formula  space group  case  functional  remark  result  measured
orthorhombic rubidium mercury selenide (Rb2HgSe2)  Ibam, orthorhombic  (211) surface plane  r2SCAN+rVV10  -  surface energy 0.29 J/m2  -
monoclinic intermetallic Ca2PdIn3  Cm, monoclinic  -  r2SCAN  -  volume 25.1 Å³/atom  -
hexagonal indium tantalum oxide (InTa7O19)  P-6c2, hexagonal  interstitial Cu atom  the study of a defect (r2SCAN, against HSE06's band edges)  -  defect's formation energy in mid-gap, under the growth that favours it -0.53 eV; mid-gap cost of interstitial Cu from its element -0.53 eV  -
triclinic yttrium zirconium oxide (Y4Zr3O12)  P-1, triclinic  (111) surface plane  r2SCAN  with the H2O split  adsorption energy of H2O -1.47 eV  -
Cu3TaSe2S2  Cmm2  -  HSE06+D3  -  volume 20.8 Å³/atom  -
Y2Mo2O7  Fd-3m  -  r2SCAN  -  volume 12.3 Å³/atom  volume 12.17 Å³/atom (diffraction)
cubic hafnium zirconium nitride (HfZr3N4)  Pm-3m, cubic  -  r2SCAN  -  shear modulus 161 GPa; Young's modulus 403 GPa  -
tetragonal thorium copper germanide (ThCu2Ge2)  I4/mmm, tetragonal  (112) surface plane  r2SCAN  -  surface energy 1.25 J/m2  -
MgAg5Zn4  P4/mmm  -  r2SCAN  -  shear modulus 32 GPa; Young's modulus 86 GPa  -
tetragonal scandium bismuth oxide (Sc2BiO)  P4/nmm, tetragonal  (100) surface plane  r2SCAN  -  adsorption energy of whole H2 in r2SCAN -0.47 eV  -
orthorhombic magnesium mercury selenide (MgHg2Se3)  Imm2, orthorhombic  temperature: 300, doping: 20  r2SCAN's bands with HSE06's correction to the gap (with spin-orbit coupling)  -  theoretical band gap with spin-orbit coupling, negative for an overlap 0.89 eV  -
monoclinic gallium titanium oxide (Ga2Ti2O7)  P2/m, monoclinic  -  HSE06  -  theoretical least direct gap 3.91 eV; theoretical band gap with spin-orbit coupling 3.87 eV  -
monoclinic SnHgCu2Se2S2  C2, monoclinic  -  r2SCAN+rVV10  -  density 6.14 g/cm³; energy above competing phases 25 meV/atom; cohesive energy 3.36 eV/atom  -
orthorhombic zinc beryllium oxide (Zn2BeO3)  Cmc2_1, orthorhombic  -  r2SCAN+rVV10  -  density 5.33 g/cm³; energy above competing phases 17 meV/atom; cohesive energy 4.73 eV/atom  -
triclinic nickel oxide (Ni6O7)  P-1, triclinic  face: (-1 2 1)  r2SCAN  -  share of the equilibrium shape on its main form of face 36 %; flatness of the equilibrium shape 1.11; sphericity of the equilibrium shape 0.82  -
hcp Sc  P63/mmc  (20-21) surface  r2SCAN+rVV10  -  surface energy 1.44 J/m2  -